HSE06 predicts that cubic barium scandium lead oxide Ba6ScPbO2 [Fm-3m] (remark: doubtful: it includes the strain energy of another functional's geometry) has an E_mix (ref. Ba3ScO and Ba3PbO, both Pm-3m) of 67.17 meV/atom. HISS+SOC gives a (11-20) film of Cs3K2AuAs2 (about 9 Å thick (on the ordered crystal's own axes), with In for the outermost Au) an electron affinity (EA) of 2.42 eV. HSE06 gives the (110) surface of Rh4Pt5Zn [P4/mmm] (5.8 Å film) a calculated energy band gap of 0.00 eV. HSE06 predicts that monoclinic ordered In0.75Ga0.25Sb0.25As0.75 [Pm] has an electron effective mass of 0.04 m₀. mBEEF gives Ta substituting for Ca in cubic antiperovskite Ca3GeO [Pm-3m] (1 in 24) a net magnetic moment of the simulation cell (spin only) of 3 Bohr magnetons and a max. atomic spin moment ms of 1.778 Bohr magnetons. HSE06 predicts that orthorhombic lanthanum nickel silicide La3Ni2Si3(010) [Cmcm] (10.9 Å thick film) (remark: doubtful: it includes the strain energy of another functional's geometry) has a surface energy γ of 0.95 J m⁻². MACE-MPA-0 (machine-learned potential) gives MgSc4AgZn2 [R-3m] a ΔHf of -0.26 eV/atom. r2SCAN+rVV10 predicts that tetragonal Ti-Bi compound TiBi2(101) [I4/mcm] (6.7 Å thick film) has a D(E) averaged from about 0.2 eV below to about 0.2 eV above EF of 0.681 states/eV per atom. HSE06 predicts that a neutral Ti monovacancy (V_Ti) in tetragonal Ti-Nb-In compound Ti2NbIn [P4/mmm] (supercell of 32 atoms) has a D(E) averaged from about 0.4 eV below to about 0.4 eV above EF of 0.748 states/eV per atom. r2SCAN+rVV10 gives In2ZrBr6 [R-3] (remark: doubtful) a reciprocal of the direction-averaged inverse hole effective mass of 0.966 m₀. rVV10 predicts that Nb at the Zr position (Nb_Zr) in rhombohedral thallium zirconium bromide Tl2ZrBr6 [R-3] (site fraction 1/4) has a net magnetic moment of the simulation cell (spin only) of 1 Bohr magnetons and a max. atomic spin moment ms of 0.740 Bohr magnetons. mBEEF gives cubic Ca-Tl compound CaTl3 [Pm-3m] (remark: doubtful: it includes the strain energy of another functional's geometry) a ΔHf of -0.32 eV/atom. r2SCAN gives AuGaTe2 [I-42d] a G_VRH of 21.48 GPa, a VRH Young's modulus of 56.90 GPa, an elastic stiffness constant C11 of 73.35 GPa, an elastic stiffness constant C12 of 45.04 GPa, an elastic stiffness constant C13 of 44.95 GPa and an elastic stiffness constant C33 of 69.65 GPa. PBEsol predicts that tetragonal Ag-Sn-Bi compound AgSnBi [I4mm] (remark: without LO-TO splitting) has a highest optical phonon frequency at Γ of 106 1/cm. PBEsol predicts that Ni at the Cu position (Ni_Cu) (next to 3 Ag and 9 Cu) in trigonal Co-Ag-Cu compound Co2AgCu3 [P3m1] (Ni doping level: 8.33%) has a D(E) averaged from about 0.4 eV below to about 0.4 eV above EF of 0.599 states/eV per atom, a spin polarisation of the electronic states near the Fermi level of -37.45 %, a net magnetic moment of the simulation cell (spin only) of 13.08 Bohr magnetons and a max. atomic spin moment ms of 1.695 Bohr magnetons. r2SCAN gives Pd at the Zr position (Pd_Zr) in tetragonal zirconium monosulfide [P4/nmm] (site fraction 1/16) (remark: doubtful: the cells may differ in a second way, such as a distortion that only some of them made, so their differences needn't come from the stated change) an a-axis length of 3.611 Å, a cell length c of 5.556 Å, a mean distance between the dopant and its 6 nearest neighbours of 2.715 Å and a relative change in volume per atom of 0.630 %. r2SCAN predicts that Ru substituting for Sn in stannite Cu2HgSnSe4 [I-42m] (1 in 5) has an a-axis length of 5.841 Å, a cell length c of 11.36 Å, a mean distance between the dopant and its 4 nearest neighbours of 2.373 Å and a relative change in volume per atom of -1.922 %. PET-OMAD-S (machine-learned potential) predicts that monoclinic CASN(100) [P2_1] (4.9 Å thick film) has a surface energy γ of 1.47 J m⁻². rev-vdW-DF2 predicts that Ir substituting for Ta in alpha-Ta2C [P-3m1] (16.7% Ir) has a D(E) averaged from about 0.4 eV below to about 0.4 eV above EF of 0.462 states/eV per atom. r2SCAN predicts that Cl at the S position (Cl_S) in orthorhombic ZnCu2SiS2Te2 [Fmm2] (site fraction 1/8) has an a-axis length of 8.186 Å, a b-axis length of 8.052 Å, a cell length c of 10.99 Å, a mean distance between the dopant and its 4 nearest neighbours of 2.604 Å and a relative change in volume per atom of 2.731 %. HSE03 predicts that cubic titanium aluminum carbide Ti3AlC [Pm-3m] has a D(E) averaged from about 0.4 eV below to about 0.4 eV above EF of 0.505 states/eV per atom. HISS predicts that stannite Cu2CdGeSe4 [I-42m] (remark: doubtful) has a calculated max. energy gap near EF of 1.260 eV. Experimentally, Cu2CdGeSe4 (I-42m) has an optical gap of 1.2 eV (taken as a direct gap, at 300 K, from a Tauc plot of absorption, on a single crystal). rVV10 predicts that a sheet of HfSbSe4 [C2/m] (2 layers) has a D(E) averaged from about 0.2 eV below to about 0.2 eV above EF of 0.435 states/eV per atom. r2SCAN predicts that Sn at the Zn position (Sn_Zn) in hexagonal titanium gold zinc carbide Ti4AuZnC2 [P-6m2] (site fraction 1/4) has an a-axis length of 3.066 Å, a cell length c of 13.68 Å, a mean distance between the dopant and its 12 nearest neighbours of 2.992 Å and a relative change in volume per atom of 1.140 %. HSEsol predicts that rhombohedral La2SbSe(11-20) [R-3m] (8.9 Å thick film) has a D(E) averaged from about 0.2 eV below to about 0.2 eV above EF of 0.417 states/eV per atom. PBEsol gives neutral C in an interstitial position (C_i) in rhombohedral Ru-Rh compound Ru5Rh [R32] (supercell of 24 atoms) a D(E) averaged from about 0.4 eV below to about 0.4 eV above EF of 0.865 states/eV per atom. HSE06 predicts that hexagonal yttrium aluminum silicide YAlSi(10-10) [P-62m] (6.0 Å thick film) has an E_vac − EF of 3.00 eV. r2SCAN+SOC gives neutral H in an interstitial position (H_i) in orthorhombic ordered Zr0.5Ti0.5TaSi4 [Amm2] (36-atom cell, chemical potentials of the pure elements) (remark: doubtful: it includes the strain energy of another functional's geometry) an E_form of 1.26 eV. HSE06 predicts that orthorhombic Ta2CN(110) [Cmc2_1] (4.1 Å thick film) (remark: doubtful: it includes the strain energy of another functional's geometry) has a surface energy γ of 2.84 J m⁻². r2SCAN gives the (010) surface of CuCdAlTe3 [Cm] (4.3 Å film) a surface energy γ of 0.28 J m⁻². PBEsol predicts that a neutral K vacancy in CsK2YbP2O8 [P-3m1] (28-atom cell) (remark: 4f levels left out; 4f moments left out) has a calculated max. energy gap near EF of 5.261 eV and a calculated ε(lowest unoccupied) − ε(highest occupied) of 0.000 eV. LDA gives orthorhombic Nb-Mn-Ru compound Nb6Mn5Ru [Immm] (remark: doubtful: it includes the strain energy of another functional's geometry) a ΔHf of -0.12 eV/atom.